Computed values

rVV10 run on monoclinic Sb6SSe4Te4 in #8, neutral Se monovacancy (VSe) (3-fold site), 30-atom cell, from the pure elements finished: E_f = 1.49 eV
rev-vdW-DF2 run on rhombohedral ZrNCl in #166 finished: average electron effective mass = 0.86 m_0
MACE-MPA-0 (machine-learned potential) run on monoclinic CdZn3O4 in #8 finished: GH = 31.16 GPa, Young's modulus (Voigt–Reuss–Hill average) = 85.65 GPa
r²SCAN run on cubic Li2NiIn in #216, neutral Ni monovacancy (VNi), 32-atom cell, from the pure elements (remark: doubtful: it includes the strain energy of another functional's geometry) finished: E_f = 0.46 eV
LDA run on Cd4ZnS3Se2 in Imm2 finished: reciprocal of the direction-averaged inverse hole effective mass = 0.211 m_0, GH = 20.12 GPa, Young's modulus (Voigt–Reuss–Hill average) = 54.61 GPa, VRH Poisson's ratio = 0.357, vL (polycrystal) = 4.143 km/s
HSE06@PBE run on tetragonal AgGaS2 finished: theoretical energy band gap = 2.17 eV; vs experimental value: band gap 2.73 eV
PBEsol run on MgCdTe2 in I-42d finished: elastic stiffness constant C44 = 17.78 GPa, VRH Poisson's ratio = 0.352, vL (polycrystal) = 3.390 km/s, speed of sound (shear waves, polycrystal) = 1.621 km/s, Debye temperature ΘD from the average sound velocity = 168.0 K
rev-vdW-DF2 run on (0 1 0)-oriented monoclinic Pb3Se2Te surface in #15, 19.8 Å film finished: ionization potential (IP) = 4.85 eV
PBEsol run on Rb2MoAgCl6 in Fm-3m finished: highest spin magnetic moment among all atomic sites = 2.387 μ_B
HSE06@PBE run on Sb2AsClBr2 in Pmn21 (remark: doubtful: the cell's symmetry or starting geometry may have kept it from a lower structure) finished: theoretical energy band gap = 0.47 eV
PBE run on RuCu2Al6 in P-3m1, (10-10) surface, 7.1 Å film finished: N(E) within ~0.2 eV of EF = 0.476 states/eV per atom
MACE-MPA-0 (machine-learned potential) run on rhombohedral GeSi7 in #160, Ga-for-Si substitution (GaSi) (site 7 of 7), 1 in 28 finished: substitutional energy = 0.35 eV
MACE-MPA-0 (machine-learned potential) run on monoclinic Sc5InAlN7 in #8, neutral Sc monovacancy (VSc) (site 4 of 5), 28-atom cell, from the pure elements finished: E_f = 7.35 eV
RPBE run on monoclinic MgMnSeTe in #6, Ga-for-Mn substitution (GaMn), 1 in 8 (remark: doubtful: the moment doesn't fit the electron count, so bands are partly filled on this k-mesh) finished: total spin moment per cell = 5.029 μ_B, highest spin magnetic moment among all atomic sites = 4.474 μ_B
TPSS run on monoclinic Hf2ZrS2Se4 in #8, two-dimensional crystal, 2 layers (remark: doubtful) finished: average electron effective mass = 0.41 m_0
PBEsol run on rhombohedral Si2C3 in #166 finished: cell parameter a = 2.999 Å, lattice parameter c = 36.71 Å
PBE run on Hf2GaSb3 in P-4m2, neutral B interstitial, 24-atom cell, from the pure elements (remark: doubtful: it includes the strain energy of another functional's geometry) finished: E_f = 1.47 eV
PBE+D3(BJ) run on rhombohedral MgCdZn3O5 in #160 (remark: doubtful: it includes the strain energy of another functional's geometry) finished: ΔEf = -1.56 eV atom⁻¹
TPSS run on cubic KCdCl3 in #221 finished: theoretical width of the largest electronic gap close to EF = 2.135 eV, theoretical energy gap between occupied and unoccupied states = 2.135 eV
PBE run on (11-20)-oriented rhombohedral AgAlTe2 surface in #166, 4.1 Å film finished: conduction band minimum below the vacuum level = 3.39 eV
r²SCAN run on monoclinic ZrPtS2Se2 in #6 finished: theoretical energy band gap = 0.49 eV
PBEsol run on trigonal FeCo2Ni in #156, neutral Ni monovacancy (VNi), 36-atom cell, from the pure elements finished: E_f = 2.04 eV
AM05 run on (0 1 0)-oriented orthorhombic HfWCo2Si2 surface in #26, 7.1 Å film finished: electron work function = 3.52 eV
LDA run on trigonal InGa3Se4 in #156, neutral In self-interstitial (In_i), under -1% of biaxial strain in the (0001) plane, 32-atom cell, from the pure elements (remark: doubtful: it includes the strain energy of another functional's geometry) finished: E_f = 1.76 eV